At the r²SCAN level, Sn substituting for Zn (6-fold site) in Y2AuZn5 (P21/m) (1 in 20) shows an average DOS within approximately ±0.4 eV of the Fermi level of 0.493 states/eV per atom.

At the r2SCAN+rVV10 level, Cr replacing Ti (CrTi) in L12 titanium trialuminide (Pm$\bar{3}$m, cubic) (1 out of 8) shows an average DOS within approximately ±0.4 eV of the Fermi level of 0.478 states/eV per atom, a spin polarisation in the vicinity of the Fermi level of 3.30 %, a total spin moment per cell of 4.172 μB and a largest atomic spin magnetic moment of 3.211 μB.

At the r²SCAN level, ordered Ge$_{0.5625}$Si$_{0.4375}$ (Cm, monoclinic) shows a lattice parameter a of 13.04 Å, a unit-cell parameter b of 3.935 Å and a unit-cell edge length c of 13.62 Å.

At the HSE level, Co replacing Ir (CoIr) in IrCa$_4$ (Pm$\bar{3}$m, cubic) (1 out of 8) shows a substitution energy of 2.34 eV.

According to GGA-PBEsol, a (110) slab of CoRh$_2$Se$_6$ (C2/m, monoclinic) (film 3.6 angstroms in thickness) has a surface energy of 0.92 J/m².

At the r²SCAN level, a (001) slab of HfGe (Cmcm, orthorhombic) (film 9.6 angstroms in thickness) shows a mean NN distance of 2.646 Å, a film thickness t from the outermost nuclear positions of 8.018 Å and a minimum interatomic distance of 2.596 Å.

At the HSE level, a (110) slab of Sc$_4$Y (I4/mmm, tetragonal) (film 9.3 angstroms in thickness) shows a calculated E$_g$ of 0.00 eV.

According to r²SCAN, TiCoP (Pnma) has a calculated E$_g$ of 0.00 eV.

At the DD-r2SCANH level, P substituting for Al in AgAlO2 (Pna21) (1 in 8) shows a calculated maximum gap around the Fermi energy of 2.211 eV and a calculated HOMO-LUMO gap of 0.000 eV. Experimentally, undoped AgAlO2 (Pna21) has a band gap of 2.8 eV (powder).

At the r²SCAN level, a (010) slab of Cu$_2$La$_2$O$_5$ (Pbam, orthorhombic) (film 20.8 angstroms in thickness) shows an average DOS within approximately ±0.2 eV of the Fermi level of 0.295 states/eV per atom.

According to r²SCAN, Al$_3$In$_5$As$_6$Sb$_2$ (P1, triclinic) has a lattice parameter a of 4.295 Å, a unit-cell parameter b of 9.597 Å and a unit-cell edge length c of 11.33 Å.

At the GGA-PBEsol level, a neutral Ge vacancy in In2GeSiO7 (Cm) (44-atom cell, from the pure elements) shows a formation enthalpy of 12.15 eV.

At the HSE level, a (100) slab of GaInPSb (Pmm2, orthorhombic) (film 10.5 angstroms in thickness) shows a valence band maximum below the vacuum level of 4.79 eV.

At the WC level, the (0001) surface of Pt7Pd2 (P-31m) (13.5 Å film) (remark: doubtful: it includes the strain energy of another functional's geometry) shows a surface energy of 1.75 J/m².

According to r2SCAN+rVV10, Mn$_2$La$_3$Sb$_3$O$_{14}$ (R$\bar{3}$m, rhombohedral) has a largest atomic spin magnetic moment of 4.393 μB.

According to optB86b-vdW, Pt2PdSi4 (R-3m) has an average DOS within approximately ±0.4 eV of the Fermi level of 0.322 states/eV per atom.

At the HSE level, a neutral Se interstitial in Mg2Cd2SeTe3 (R3m) (32-atom cell) shows a largest displacement of a host atom of 1.332 Å.

At the SOGGA level, Ag$_2$Pd$_9$Nb (P4/mmm, tetragonal) shows an average DOS within approximately ±0.4 eV of the Fermi level of 0.834 states/eV per atom.

According to BEEF-vdW, a (100) slab of Ga$_5$NAs$_4$ (Imm2, orthorhombic) (film 5.8 angstroms in thickness) has a conduction band minimum below the vacuum level of 4.69 eV.

At the r²SCAN level, CoAuK$_2$O$_4$ (Amm2, orthorhombic) shows a largest atomic spin magnetic moment of 1.628 μB.

According to r²SCAN, the (010) surface of Fe3Al2 (Fdd2) (9.2 Å film) (remark: doubtful: it includes the strain energy of another functional's geometry) has a surface energy of 2.07 J/m².

According to rev-vdW-DF2, ordered GaTe$_{0.25}$Se$_{0.75}$ (P6$_3$mc, hexagonal) has a ΔE$_f$ of -0.48 eV per atom.

At the AM05 level, a (11$\bar{2}$0) slab of rhombohedral perovskite NiLaO$_3$ (film 8.1 angstroms in thickness) (remark: doubtful) shows an electron work function of 5.25 eV.

According to HSE, Ga replacing Pd ($\mathrm{Ga_{Pd}}$) in A15 PdV$_3$ (Pm$\bar{3}$n, cubic) (25% Ga-doped) has an average DOS within approximately ±0.4 eV of the Fermi level of 0.692 states/eV per atom.